Simulation summary

With Stillinger-Weber (force field), we obtain for Cd3ZnS3Te in P3m1 (+1% uniaxial strain along [11-20]) a strain energy of 0.724 meV/atom and a uniaxial stress (tension positive) of 0.887 GPa.
Calculations on Tl$_2$ZnF$_4$ in I4/mmm with DFT-PBEsol yield a harmonic mean of the directional hole effective masses of 1.613 m₀, a 50th-percentile optical transition energy of 7.062 eV, a G$_{VRH}$ of 7.56 GPa, a Young's modulus E in the Hill approximation of 21.54 GPa and a second-order elastic constant C$_{11}$ of 80.37 GPa.
Calculations on V3Co2 in C2/c with MACE-MPA-0 (machine-learned potential) yield an average volume per atom of 12 A^3/atom.
With DFT-PBEsol, we obtain for SbAl$_4$N$_2$As$_3$ in I$\bar{4}$m2 an average volume per atom of 18 A^3/atom.
With DFT-PBEsol, we obtain for PbCrS$_2$ in P4/nmm a magnetization M of 0.9 μB per atom.
Calculations on V$_3$Mo$_2$ in R$\bar{3}$m with DFT-PBEsol yield a lowest zone-center optical phonon frequency (negative if imaginary) of 207.5 cm^-1.
With PBEsol+SOC, we obtain for ordered EuMg$_{0.5}$Zn$_{0.5}$Al$_3$ in C222 a magnetization M of 1.4 μB per atom.
With DFT-HSE06, we obtain for VNi2Al in Fm-3m (remark: doubtful: it includes the strain energy of another functional's geometry) a ΔE$_f$ of -0.4 eV/atom.
Calculations on Co4PdSi5 in P4/m with SevenNet-l3i5 (machine-learned potential) (remark: without LO-TO splitting) yield a highest Γ-point phonon frequency of 418 cm^-1.
With SevenNet-0 (machine-learned potential), we obtain for ScIn3AlN5 in R3m a G$_{VRH}$ of 51.26 GPa, a Young's modulus E in the Hill approximation of 136.0 GPa, a second-order elastic constant C$_{11}$ of 210.2 GPa, a second-order elastic constant C$_{12}$ of 92.25 GPa, a second-order elastic constant C$_{13}$ of 80.46 GPa and a second-order elastic constant C$_{33}$ of 249.1 GPa.
Calculations on FeNi$_8$Cu$_2$ in C2/m with EAM (force field) yield an average volume per atom of 11 A^3/atom.
Calculations on ScAg$_2$O$_4$ in I4$_1$/a ([001] axis strained uniaxially by -0.75%) with DFT-r2SCAN (remark: doubtful: the average over energy may be far from the value at the Fermi level itself, and can even change the other way) yield a DOS near E$_F$ (about ±0.4 eV) of 0.503 states/eV per atom.
With rMS-RPBEl, we obtain for full-Heusler ZrCo$_2$Ga in Fm$\bar{3}$m (-2% biaxial strain parallel to (001)) an average volume per atom of 13 A^3/atom.
Calculations on TaMo in C2/m with optPBE-vdW yield a ΔE$_f$ of -0.2 eV/atom.
Calculations on VSiC$_2$ in R3m with DFT-PBEsol yield an average volume per atom of 11 A^3/atom.
Calculations on GeSiC$_3$ in Imm2 (P = 5 GPa) with DFT-r2SCAN yield an average volume per atom of 10 A^3/atom.
With MACE-MPA-0 (machine-learned potential), we obtain for TaV$_2$C in Cmcm a bulk elastic modulus of 219 GPa.
Calculations on Pb$_4$CdS$_3$Se$_2$ in I4mm with DFT-PBEsol (remark: doubtful: the gap is so narrow that the bands may be crossed or inverted) yield a calculated minimum direct band gap of 0.382 eV.
Calculations on TlPbSbBr$_6$ in P312 with HSE12s yield an average volume per atom of 40 A^3/atom.
Calculations on Ti3Cu4 in I4/mmm (+1.5% uniaxial strain along [110], other dimensions held) with DFT-PBEsol yield a DOS near E$_F$ (about ±0.2 eV) of 0.555 states/eV per atom, a spin polarization around the Fermi energy of 4.00 %, a highest spin magnetic moment among all atomic sites of 0.222 μB, a strain energy of 2.026 meV/atom and a uniaxial stress (tension positive) of 4.151 GPa. As measured, unstrained Ti3Cu4 (I4/mmm) has an ordered moment of 0.17 μB (single crystal, for Ti, 5 K, single-crystal neutron diffraction).
Calculations on In3BAs2Sb2 in Pmm2 with PET-MAD-S 1.6 (machine-learned potential) yield a bulk elastic modulus of 57 GPa.
With DFT-PBEsol, we obtain for Ag$_3$HgSe$_2$ in R32 a ΔE$_f$ of 0.0 eV/atom.
Calculations on PtSeTe in P6$_3$mc with rev-vdW-DF2 yield a DOS near E$_F$ (about ±0.2 eV) of 0.558 states/eV per atom.
Calculations on Cr2MoVN4 in P3m1 (P3m1 order with 4% unlike pairs) with PET-OMat-S (machine-learned potential) yield a ΔE$_f$ of -0.7 eV/atom.